Calculated properties

[DFT-PBEsol] CoAuSn2 (P-3m1): density = 10.82 g/cm³, mean distance to the nearest neighbour = 2.605 Å, lattice constant a = 4.066 Å, lattice constant c = 5.286 Å, mean distance from the Au site to its 8 nearest neighbours = 2.769 Å
[DFT (LDA)] ordered In0.75Ga0.25Te0.5Se0.5 (P3m1) (remark: doubtful: the gap is so narrow that the bands may be crossed or inverted): computed smallest direct gap = 0.045 eV
[DFT-PBEsol] ordered W0.5Mo0.5N (P-3m1), (0001)-plane biaxial strain: +2.4%: volume = 10 Å³/atom
[DFT-PBEsol] Li2SnMoO6 (R3): volume = 11 Å³/atom
[DFT-PBE] L12 Ni3Ge: mean Fermi velocity = 1.579 10⁵ m/s, Drude plasma energy (mean over directions) = 1.698 eV, resistivity times mean free path, ρλ (mean over directions) = 26.69 10⁻¹⁶ Ω m²
[HSE06@PBE] W2Mo2S3Te5 (Pm): computed smallest direct gap = 1.338 eV
[DFT-r2SCAN] ordered Hf0.25Ti0.75Si (Pm), (001)-plane biaxial strain: -1%: density of states within about 0.2 eV of the Fermi level = 0.258 states/eV per atom
[GW (G0W0@PBE)] HfSSe (P3m1): computed band gap = 1.4 eV
[DFT (LDA)] CoIrNiSi6 (P3m1) (remark: doubtful: it includes the strain energy of another functional's geometry): formation energy = -0.5 eV/atom
[DFT-PBEsol] ordered AgCuSe0.5Te0.5 (P4mm): formation energy = 0.0 eV/atom
[MACE-MPA-0 (machine-learned potential)] Ag6AlBi (Pmm2): formation energy = 0.0 eV/atom
[DFT (LDA)] ordered Hg0.5Mg0.5Se0.5Te0.5 (P4/mmm): bulk modulus = 64 GPa
[PBE+U] Cr2Mn2Sb2O9 (P-3c1): lattice constant a = 5.416 Å, lattice constant c = 14.11 Å
[vdW-DF-cx] NbRh3 (Pm-3m): volume = 14 Å³/atom; vs experimental value: volume = 14.34 Å³/atom (diffraction)
[HSE06@PBE] ordered Mo0.5W0.5Se2 (P-3m1), -1.2% strain applied along the [11-20] axis: computed band gap = 1.2 eV; vs experimental value: Mo0.5W0.5Se2 (monolayer, P63/mmc): optical gap = 1.57 eV (monolayer, 300 K, photoluminescence)
[DFT-PBEsol] ordered Hf0.75Zr0.25O2 (Pmm2), P = 6 GPa: lattice constant a = 3.545 Å, lattice constant b = 7.089 Å, lattice constant c = 5.098 Å, density = 9.781 g/cm³, mean distance to the nearest neighbour = 2.062 Å, shortest distance from Hf to its first shell of neighbours = 2.060 Å
[DFT-r2SCAN] CoAl4 (I4/m): density of states within about 0.2 eV of the Fermi level = 0.427 states/eV per atom
[DFT-r2SCAN] half-Heusler titanium cobalt antimonide, -2.4% strain applied along the [110] axis: energy relative to the unstrained cell = 6.343 meV/atom, uniaxial stress, positive in tension = -5.059 GPa
[DFT-PBE] Ga3PAsSb (P3m1): formation energy = -0.3 eV/atom
[HSEsol] ScAlN2 (P3m1), -3.6% uniaxial strain along [11-20]: computed smallest direct gap = 4.360 eV
[DFT (LDA)] ZrTiSe2S2 (P3m1), -0.5% biaxial strain in the (0001) plane: computed band gap = 0.0 eV
[SCAN] A15 Nb3Pt, (111)-plane biaxial strain: +3%: density of states within about 0.2 eV of the Fermi level = 1.145 states/eV per atom
[DFT (LDA)] TlInI2 (P4/mmm): computed band gap = 0.7 eV
[DFT-PBEsol] BAl2Sb2As (P3m1): density = 4.427 g/cm³, mean distance to the nearest neighbour = 2.428 Å, lattice constant a = 4.047 Å, lattice constant c = 10.14 Å, mean distance from the B site to its 4 nearest neighbours = 2.372 Å